Benchmark for falottaite (MnC2O4·3H2O)

Volume: calculated: r²SCAN+U+rVV10 10 Å³/atom | lab: 10.62 Å³/atom (292 K, diffraction); 10.60 Å³/atom (293 K, diffraction)